Simulation summary

At the DFT (r2SCAN) level, a (100)-oriented surface of tetragonal Cu₂GdSi₂ (No. 139) (4.0 Å slab) shows a computed band gap of 0.0 eV.
At the hybrid DFT (HSE06) level, a Ba substitutional on Ti in antiferrodistortive TiSrO₃ (1/8 substitution) shows a substitution energy of 11.7 eV.
At the DFT (r2SCAN) level, V substituting for Ta (site 2 of 2) in Ta2NbWSi8 (P2/m) (1 in 8) shows a substitution energy of 0.2 eV.
According to TPSS, a Hg substitutional on Al in orthorhombic SnAlAgSe₄ (No. 74) (1/4 substitution) (remark: doubtful: it includes the strain energy of another functional's geometry) has a substitution energy of 2.6 eV.
At the r2SCAN-L level, tetragonal Al₆CuCoPt₄ (No. 139) shows a density of states within about 0.4 eV of the Fermi level of 0.358 states/eV per atom.
At the HSE12s level, the (100) surface of RuIr2Cu2Al4 (I-4m2) (6.1 Å film) (remark: doubtful: it includes the strain energy of another functional's geometry) shows a surface energy of 0.4 J/m².
At the RS-DDH level, trigonal Ga₃In₅Se₈ (No. 156) shows a computed widest gap near the Fermi level of 1.252 eV and a computed gap between filled and empty levels of 1.252 eV.
According to HSE12s, orthorhombic Ag₂CoSc₃ (No. 65) has a density of states within about 0.4 eV of the Fermi level of 0.562 states/eV per atom.
According to DFT (PBEsol), Sb substituting for As in Zn2Si2P3As (C2) (1 in 4) has a substitution energy of 0.8 eV.
According to HISS, the (110) surface of RuIr2Co (P4/mmm) (3.8 Å film) has a density of states within about 0.2 eV of the Fermi level of 0.612 states/eV per atom, a spin polarisation near the Fermi level of -0.12 % and a largest spin moment on one atom of 2.134 μB.
According to DFT (PBEsol), a (110) film of MgPtIn (about 11 Å thick, with Ga for the outermost In) has a mean distance to the nearest neighbour of 2.602 Å, a height between the outermost atoms of 8.685 Å and a distance from a replaced site to the nearest atom of the rest of the film of 2.486 Å.
According to MACE-MPA-0 (machine-learned potential), a neutral La monovacancy in hexagonal Sn₂Pt₄LaCa (No. 187) (32-atom supercell, referenced to the pure elements) has a defect formation energy of 4.3 eV.
At the HLE16 level, double perovskite WNiCa₂O₆ shows a net moment of 0.2 μB per atom.
According to PBEsol+D3, the (100) surface of Ba2CaB2S6 (C2/m) (14.9 Å film) has an electron affinity of 2.3 eV.
According to DFT (PBEsol), orthorhombic SnCoTi (No. 62) has an elastic Debye temperature of 368.4 K.
At the SevenNet-0 (machine-learned potential) level, neutral antisite In on the Nb sublattice (site 3 of 4) in cubic InNb₁₅ (No. 221) (32-atom host supercell, Nb-rich regime) shows a defect formation energy of 0.1 eV.
At the hybrid DFT (HSE06) level, a Pb substitutional on Sc in rhombohedral ScK₃Cl₆ (No. 148) (1/4 substitution) shows a substitution energy of 6.4 eV.
According to DFT (LDA), the (100) surface of Ga2AlAs3 (C2) (6.0 Å film) has an electron affinity of 5.1 eV.
At the hybrid DFT (HSE06) level, a Na substitutional on Ga in ZB GaAs (1/16 substitution) shows a computed widest gap near the Fermi level of 1.000 eV and a computed gap between filled and empty levels of 0.000 eV. Experimentally, undoped GaAs (zincblende, F-43m) has a band gap of 1.4 eV.
At the optPBE-vdW level, a Nb substitutional on Zr (next to 1 Al, 12 Ni and 3 Zr) in monoclinic AlNi₈Zr₃ (No. 8) (1/9 substitution) (remark: doubtful: it includes the strain energy of another functional's geometry) shows a substitution energy of 1.0 eV.
According to r2SCAN+D3(BJ)-ATM, monoclinic BiAlSr₂O₆ (No. 14) has a computed widest gap near the Fermi level of 3.041 eV and a computed gap between filled and empty levels of 1.573 eV.
According to hybrid DFT (HSE06), chalcopyrite AlAgSe₂ has a volume of 25 Å³ per atom. In experiments on it, the volume is 23.83 Å³/atom (diffraction).
According to DFT (r2SCAN), a (101̄0)-oriented surface of hexagonal CuAu₅ (No. 189) (8.5 Å slab) has a surface energy of 1.1 J/m².
According to DFT (r2SCAN), Sn substituting for Ru in Ru4Cu3O12 (Im-3) (25% Sn) has a density of states within about 0.4 eV of the Fermi level of 0.570 states/eV per atom.